First-principles data

Mg$_2$Sc$_2$Tb$_3$SrGe$_4$H$_3$ in No. 129 | r²SCAN | ΔE$_f$: -0.73 eV per atom
Bi$_3$YO$_6$ in No. 13 | PBE0 | E$_g$^PBE0: 2.81 eV
Ba$_{12}$H$_5$F$_{19}$ in No. 111 | HSE | ΔE$_f$: -3.32 eV per atom
MoV$_3$Zn$_4$Mg$_{24}$O$_{32}$ in No. 123 | r²SCAN+U | B$_0$: 172 GPa
Ta$_2$O$_5$ in No. 12 | HSE | computed E$_g$^dir: 4.98 eV | mass density: 5.79 g/cm³ | E$_{compound}$ − E$_{competing}$ phases: 107 meV per atom; vs experiment: Ta2O5 (Amm2): band gap = 4.0 eV (powder, diffuse reflectance); Ta2O5 (rhombic): density = 8.2 g/cm³
YKCs$_2$H$_6$ in No. 225 | an estimate of Ce³⁺'s light (r²SCAN+U ΔSCF and a learned potential's force constants, scaled to measurement) | predicted energy of the 5d–4f luminescence of Ce³⁺: 1.91 eV
Nb$_2$O$_5$ in No. 62 | r²SCAN | shear modulus: 36 GPa | Young's modulus of elasticity: 97 GPa; vs experiment: Nb2O5 (P2/m): shear modulus = 58.5 GPa (polycrystal, 295 K, sonic resonance); Nb2O5 (phase not stated): Young's modulus = 150 GPa (ceramic, 293 K, hot pressed, approximate)
Zn$_2$CoTi in No. 139, (312) face | r²SCAN | surface energy σ: 1.68 J/m2
Hf$_2$Te$_7$ in No. 11 | r²SCAN+D4 | shear modulus: 15 GPa | Young's modulus of elasticity: 36 GPa
ZrMgCl$_6$ in No. 163 | HSE | computed electronic band gap: 4.86 eV
InHg$_2$CuSe$_4$ in No. 8, neutral missing Cu atom | r²SCAN+rVV10 | change in net magnetic moment per vacancy: 0.00 μ_B
TlCl3 in Pnnm | r²SCAN+rVV10 | shear modulus: 11 GPa | Young's modulus of elasticity: 30 GPa
Zr$_3$Tl$_4$O$_{12}$ in No. 2 | HSE | computed E$_g$^dir: 2.76 eV | computed band gap in the presence of spin-orbit coupling: 2.63 eV
LiTeO2Br in P21/m | r²SCAN+rVV10 | B$_0$: 44 GPa
GeAs2O7 in P-1 | r²SCAN+rVV10 | electron effective mass for density of states calculations: 0.45 m₀ | density of states effective mass of holes m$_{dh}$: 6.93 m₀ | minimum CB to CB+1 separation ΔE$_{min}$ around the CBM: 1.97 eV | lightest principal electron mass: 0.43 m₀ | largest principal value of the conduction-band effective mass tensor: 0.49 m₀ | energy of the lowest opposite-spin conduction state above the conduction band minimum: 0.00 eV
Be2Au4O5(OH)3F3 in P21/m | r²SCAN+rVV10 | shear modulus: 33 GPa | Young's modulus of elasticity: 89 GPa